Calculations on NiCu5 (Cmmm) (at 5 GPa) with WC yield a calculated band gap of 0.0 eV. With HISS, we obtain for Al1 Ge3 Ni4 Y2 (No. 115) (-3% uniaxial strain along [100]) a calculated band gap of 0.0 eV. Calculations on Hf4Pt3Ag (Pm) with HSE06 hybrid DFT yield a calculated band gap of 0.0 eV. Calculations on a two-dimensional (2D) nanosheet of Cd1 O6 Pb5 with HSE06 hybrid DFT yield a calculated band gap of 3.2 eV. With WC, we obtain for Ba1 Br6 Te1 (No. 12) a calculated band gap of 0.8 eV. Calculations on Al2 In1 Pt1 Sn2 Sr3 (No. 38) with r2SCAN meta-GGA yield a calculated band gap of 0.0 eV. Calculations on LiMgSeH (R-3m) with r2SCAN+rVV10 yield a calculated band gap of 3.2 eV. Calculations on SrCaNb2O6 (Pmn21) (+2.25% uniaxial strain along [010]) with HSE06 hybrid DFT yield a calculated band gap of 0.0 eV. With B3PW91, we obtain for Al1 Ga1 S1 Se1 Te1 (No. 1) (-1.5% biaxial strain in the (100) plane) a calculated band gap of 3.2 eV. With DFT-LDA, we obtain for Nb1 O1 (No. 221) (+1.5% uniaxial strain along [111]) a calculated band gap of 0.0 eV. Measurements on unstrained Nb1 O1 (Pm-3m) find a band gap of 0 eV (a metal, no gap). Calculations on Al2 Nb2 Ta1 W3 (No. 5) with DFT-LDA yield a calculated band gap of 0.0 eV. With M06-SX, we obtain for Cu1 In1 O6 Si2 (No. 146) (+0.5% biaxial strain in the (0001) plane) a calculated band gap of 2.9 eV. With DFT-LDA, we obtain for Cu1 Ga2 Pd1 (No. 123) a calculated band gap of 0.0 eV. Calculations on tetragonal Mo2B (I4/mcm) (+1% uniaxial strain along [001]) with DFT (PBEsol) yield a calculated band gap of 0.0 eV. Experimentally, unstrained Mo2B (I4/mcm) has a band gap of 0 eV (a metal, no gap). With TASK, we obtain for As1 Ba2 Sb1 Sn1 (No. 11) a calculated band gap of 0.5 eV. Calculations on Li3 O4 V1 (No. 121) with r2SCANh yield a calculated band gap of 5.3 eV. Experiment gives Li3 O4 V1 (Pmn21) an optical gap of 3.87 eV (single crystal, UV-visible transmission edge).